When orthorhombic Ti₈Cd₂CuAg [Pmm2] is calculated with DFT-PBEsol (remark: doubtful: the cell and its end members may not have kept one structure), the mixing enthalpy with respect to Pmmn Ti₄CdAg and Pmmn Ti₄CdCu is 5.623 meV atom⁻¹.

When a Ge dopant on a C site (next to 6 Cr) in trigonal TaCrGaC [P3̄m1] (substitution level 1/8) is calculated with DFT-r2SCAN (remark: doubtful: the cells may be in different spin or electronic states, so their differences needn't come from the stated change), the substitution energy E_sub is 1.16 eV.

We ran DFT-r2SCAN on the (110) surface of PuSb [Fm-3m] (10.9 Å film) (remark: doubtful: the cell isn't fully relaxed) and found that its work function φ is 3.77 eV.

When orthorhombic Ni₆TiSi₃Ge [Amm2] is calculated with LAK (remark: doubtful: it includes the strain energy of another functional's geometry), the mixing enthalpy with respect to P6̄m2 Ni₆TiGe₄ and P6̄m2 Ni₆TiSi₄ is -5.028 meV atom⁻¹.

We ran WC on a neutral missing Ba atom in hexagonal BaAg₂Sn₃ [P6/mmm] (supercell size: 36 atoms) and found that its density of states within about 0.4 eV of the Fermi energy is 0.365 states/eV per atom.

We ran PBEsol+DMFT on neutral antisite Ni on the Cu sublattice in tetragonal Co₂NiCuAl₄ [P4/mmm] (supercell size: 32 atoms) and found that its largest persistent d-electron local moment in the paramagnet is 0.303 μ_B and its max. instantaneous d moment is 1.341 μ_B.

When a Si dopant on an As site (next to 6 Rh and 3 Sc) in trigonal ScRhAs [P31m] (substitution level 1/9) is calculated with DFT-PBEsol, the substitution energy E_sub is -0.78 eV.

When a N dopant on an O site in tetragonal BeCdO₂ [I4̄2d] (N doping level: 5%) is calculated with DFT-PBEsol, the calculated HOMO-LUMO gap is 0.352 eV.

When the (101̄1) face of AlB2-type zirconium boride (8.6 Å slab) is calculated with SevenNet-0 (machine-learned potential), the surface energy is 2.25 J m-2.

We ran DFT-HSE06 on an Al dopant on a Cd site in tetragonal K₂NaCdF₆ [I4/m] (substitution level 1/4) and found that its density of states within about 0.4 eV of the Fermi energy is 0.389 states/eV per atom.

When orthorhombic cobalt monoboride [Pnma] is calculated with DFT-PBEsol, the cell length a is 5.078 Å, the lattice parameter b is 3.049 Å, the lattice parameter c is 3.884 Å, the ρ is 7.702 g/cm3, the average nearest-neighbor distance ⟨d_NN⟩ is 1.953 Å and the mean separation ⟨d⟩ between cobalt and its 7 closest neighbors is 2.090 Å. In the lab, CoB (Pnma) shows a = 5.25, b = 3.042, c = 3.956 Å (powder X-ray diffraction, on the paper's own axes) and a density of 7.29 g/cm³.

When the (010) surface of CdZnS2 [Cm] (3.9 Å film) is calculated with PBEsol+D3 (remark: doubtful: it includes the strain energy of another functional's geometry), the surface energy is 0.60 J m-2.

When a Zn dopant on a N site in cubic copper(I) tetracyanoborate [P4̄3m] (substitution level 1/16) is calculated with DFT (LDA), the total spin moment per cell is 3 μ_B and the maximum local spin moment is 1.793 μ_B.

We ran DFT-r2SCAN on tetragonal SnGe₁₅ [P4̄2m] and found that its density of states within about 0.4 eV of the Fermi energy is 0.028 states/eV per atom.

When V3Mo2Ru [P4/mmm] is calculated with DFT-PBEsol, the stiffness matrix element C33 is 441.7 GPa, the stiffness matrix element C44 is 62.92 GPa, the isotropic Poisson ratio (VRH) is 0.340, the speed of sound (longitudinal, polycrystalline) is 6.467 km/s, the transverse wave speed c_T in a polycrystalline solid is 3.183 km/s and the θ_D from the mean sound velocity is 444.4 K.

We ran rev-vdW-DF2 on the (100) face of orthorhombic Co₃Ni [Pmmn] (7.9 Å slab) and found that its density of states within about 0.2 eV of the Fermi energy is 0.980 states/eV per atom, its electron spin polarization in an energy window around E_F is -64.55 % and its maximum local spin moment is 1.710 μ_B.

When a neutral missing Ti atom (site 2 of 2) in tetragonal YTi₃Pd₁₂ [P4/mmm] (supercell size: 32 atoms) is calculated with DFT-PBEsol, the density of states within about 0.4 eV of the Fermi energy is 0.592 states/eV per atom.

We ran DFT-HSE06 on a Te dopant on a S site (site 2 of 2) in tetragonal Cd₅OS₄ [I4̄m2] (substitution level 1/12) and found that its cell length a is 4.114 Å, its lattice parameter c is 28.10 Å, its average distance from the impurity site to the 4 nearest atoms is 2.762 Å and its ΔV_atom/V_atom is 2.219 %.

When a neutral missing Ti atom (next to 4 Mn, 8 Rh and 2 Ti) in tetragonal Ti₃MnRh₄ [P4/mmm] (pure-element reservoirs, 32-atom supercell) is calculated with PET-OMat-S (machine-learned potential) (remark: not the ground state), the defect formation energy is 2.44 eV.

When the (112̄0) face of hexagonal MnCuGa [P6̄m2] (4.1 Å slab) is calculated with BEEF-vdW (remark: doubtful: it includes the strain energy of another functional's geometry), the surface energy is 1.24 J m-2.

When Au substituting for Zn (4-fold site) in Sr2Pt4Zn3Ga [C222] (1 in 9) is calculated with r2SCAN+SOC (remark: doubtful: it includes the strain energy of another functional's geometry), the substitution energy E_sub is 0.68 eV.

When tetragonal Cr₄AgZnS₈ [I4̄m2] is calculated with DFT-PBEsol, the cell length a is 7.020 Å and the lattice parameter c is 9.928 Å.

When neutral antisite Ti on the vanadium sublattice in orthorhombic ZrTi₂VN₄ [F222] (supercell size: 32 atoms) is calculated with DFT-r2SCAN, the density of states within about 0.4 eV of the Fermi energy is 0.389 states/eV per atom, the electron spin polarization in an energy window around E_F is 6.33 %, the total spin moment per cell is 1.621 μ_B and the maximum local spin moment is 1.811 μ_B.

We ran PET-OMat-S (machine-learned potential) on a neutral missing Ti atom (site 1 of 3) in rhombohedral Ti₅C₃P₂ [R3̄m] (pure-element reservoirs, 40-atom supercell) and found that its defect formation energy is 7.04 eV.

When a (100)-oriented film of ruthenium diboride (approximately 10 Å thick, with Ir on the outermost Ru sites) is calculated with r2SCAN+rVV10, the calculated band gap E_g is 0.00 eV.

We ran DFT-HSE06 on a Ge dopant on an Al site in orthorhombic perovskite scandium orthoaluminate (Ge doping level: 25%) and found that its cell length a is 5.268 Å, its lattice parameter b is 7.412 Å, its lattice parameter c is 4.968 Å, its average distance from the impurity site to the 6 nearest atoms is 2.039 Å and its ΔV_atom/V_atom is 4.870 %.

When Sc4CTeS [Imma] is calculated with MACE-MPA-0 (machine-learned potential), the θ_D from the mean sound velocity is 324.4 K.

When monoclinic Ti₂V₃Si₄ [P2₁/c] is calculated with HISS, the calculated band gap E_g is 0.00 eV.

We ran PET-OMAD-S (machine-learned potential) on orthorhombic MgZnS₂ [Pmn2₁] and found that its V/N is 20.8 Å^3/atom.

We ran DFT (LDA) on a Mg dopant on a Sn site in trigonal IrSn [P3̄m1] (substitution level 1/18) and found that its density of states within about 0.4 eV of the Fermi energy is 0.455 states/eV per atom.

We ran DFT-r2SCAN on the (100) face of tetragonal Rh₂PdSi₂ [P4/mbm] (13.8 Å slab) and found that its density of states within about 0.2 eV of the Fermi energy is 0.467 states/eV per atom.

When the (101) face of tetragonal Fe₄Rh₅Zn [P4/mmm] (11.6 Å slab) is calculated with HISS (remark: doubtful: it includes the strain energy of another functional's geometry), the surface energy is 2.26 J m-2.